First-principles data

Crystal & Space group & measured & Functional & Shear modulus μ [GPa] & E-modulus [GPa] & Poisson coefficient & Volumetric mass density [g/cm3] & Bulk modulus (K) [GPa] & A^U \\
\hline
C9H16O & P31 & - & r2SCAN+rVV10 & 5.0 & 13.0 & 0.31 & 1.21 & 11.2 & 1.2 \\
La1 Mg1 Sn6 & P4/mmm & - & r2SCAN meta-GGA & 20.9 & 55.8 & 0.33 & 6.85 & 55.8 & 0.29 \\
F1 La2 N1 Se1 & C2/m & - & r2SCAN meta-GGA & 30.3 & 78.3 & 0.29 & 5.85 & 59.7 & 1.5 \\
In2 S3 & Cc & In2 S3 (I41/amd): bulk modulus = 57 GPa (powder, 300 K, synchrotron X-ray diffraction in a diamond anvil cell); In2 S3 (β, I41/amd): density = 4.613 g/cm³ (single crystal) & r2SCAN+rVV10 & 14.6 & 37.6 & 0.29 & 4.18 & 28.8 & 2.0 \\
PdRhO4 & P21/c & - & r2SCAN meta-GGA & 101 & 263 & 0.30 & 7.27 & 214 & 1.6 \\
Ga4 V5 & P63/mcm & - & r2SCAN meta-GGA & 89.4 & 208 & 0.17 & 6.88 & 103 & 0.14 \\
Fe1 O6 Sr1 Te1 & C2 & - & r2SCAN+U & 44.9 & 117 & 0.30 & 4.93 & 92.1 & 1.2 \\
Al5 Bi1 Ca5 & P-6m2 & - & r2SCAN meta-GGA & 24.7 & 62.2 & 0.26 & 3.20 & 43.3 & 0.20 \\
B2 Ir1 Ru1 Y1 & I-4m2 & - & r2SCAN meta-GGA & 88.0 & 216 & 0.23 & 9.33 & 123 & 1.8 \\
Cu4 Ni1 S7 Si2 & P1 & - & r2SCAN meta-GGA & 39.2 & 102 & 0.31 & 4.05 & 88.3 & 0.80 \\
Y4MgAgAl2 & R-3m & - & r2SCAN meta-GGA & 37.9 & 94.7 & 0.25 & 4.58 & 63.2 & 0.85 \\
Ba2Ir2Sn2N & C2/m & - & r2SCAN meta-GGA & 24.1 & 63.4 & 0.31 & 8.38 & 54.3 & 0.45 \\
Au8 Sc1 & I4/mmm & - & r2SCAN meta-GGA & 17.4 & 50.3 & 0.44 & 16.8 & 142 & 0.99 \\
tetragonal KN3 & I4/mcm & density = 2.04 g/cm³ (body-centred tetragonal), bulk modulus = 18.6 GPa (powder, X-ray equation of state) & r2SCAN meta-GGA & 14.0 & 35.2 & 0.26 & 2.06 & 23.7 & 0.38 \\
Ag2 Zn4 Zr3 & P-3m1 & - & r2SCAN meta-GGA & 32.5 & 89.0 & 0.37 & 7.91 & 112 & 6.7 \\
In4 Pd5 Sc1 & P4/mmm & - & r2SCAN meta-GGA & 35.5 & 97.5 & 0.37 & 9.82 & 130 & 2.0 \\
La10 O3 Si8 & P6/mmm & - & r2SCAN meta-GGA & 50.5 & 126 & 0.25 & 5.65 & 83.1 & 0.16 \\
Se1 Si1 U1 & I4/mmm & Se1 Si1 U1 (tetragonal, P4/nmm): density = 8.98 g/cm³ (X-ray density) & r2SCAN meta-GGA & 56.8 & 139 & 0.23 & 8.79 & 83.6 & 0.39 \\
Sr2In2O5 & C2/m & - & r2SCAN meta-GGA & 51.1 & 135 & 0.32 & 6.04 & 124 & 1.1 \\
Cu1 Dy3 Se7 Si1 & P63 & density = 6.689 g/cm³ (hexagonal, calculated from X-ray cell) & r2SCAN meta-GGA & 29.7 & 76.7 & 0.29 & 6.82 & 59.4 & 0.69 \\
C2 Nb4 P1 Sb1 & P-6m2 & - & r2SCAN meta-GGA & 109 & 277 & 0.27 & 7.70 & 202 & 0.12 \\
As1 Rh2 Sn1 & P21/m & - & r2SCAN meta-GGA & 71.1 & 185 & 0.30 & 9.71 & 153 & 0.48 \\
Mg2TeS4 & Fdd2 & - & r2SCAN meta-GGA & 20.1 & 52.7 & 0.31 & 3.35 & 43.4 & 0.77 \\
1T-PtSe2 & P-3m1 & density = 9.53 g/cm³ & r2SCAN+rVV10 & 30.5 & 74.8 & 0.23 & 9.23 & 22.4 & 7.0 \\